Simulation summary

[r2SCAN+SOC] orthorhombic Ta5Rh (Cmmm): volume = 17 Å³ per atom
[hybrid DFT (HSE06)] ferroelectric LiNbO3, (11-20) biaxial strain, ε = -0.5%: volume = 10 Å³ per atom; vs measured: unstrained LiNbO3 (R3c): volume = 10.62 Å³/atom (293 K, diffraction)
[MACE-MPA-0 (machine-learned potential)] Ruddlesden–Popper Sr3Ti2O7, (001) biaxial strain, ε = -1.6%: volume = 13 Å³ per atom; vs measured: unstrained Sr3Ti2O7 (I4/mmm): volume = 12.92 Å³/atom (diffraction)
[DFT (r2SCAN)] hexagonal NaCdSb (P6_3/mmc): volume = 28 Å³ per atom
[DFT (r2SCAN)] tetragonal Ca3MgCuAg (I4/mmm): volume = 26 Å³ per atom
[r2SCAN+D3(BJ)] rhombohedral VSn2S3Se3 (R3): volume = 23 Å³ per atom
[DFT (r2SCAN)] rhombohedral Ti2Ru3Bi2 (R3m): volume = 18 Å³ per atom
[optB88-vdW] monoclinic ordered Cs1.5Rb0.5AuP (Pm), (001) biaxial strain, ε = -3%: volume = 33 Å³ per atom
[HISS] orthorhombic Sc3SiTeSe (Imm2): volume = 22 Å³ per atom
[MS1] CoIn2 (P4/mmm): volume = 19 Å³ per atom; vs measured: CoIn2 (Fddd): volume = 18.46 Å³/atom (diffraction)
[DFT (PBEsol)] orthorhombic ordered W0.25Mo0.75 (Cmmm): volume = 15 Å³ per atom
[hybrid DFT (HSE06)] cubic HgO2 (Pa-3), external pressure of 15 GPa: volume = 12 Å³ per atom; vs measured: HgO2 (Pbca) at ambient pressure: volume = 14.62 Å³/atom (diffraction)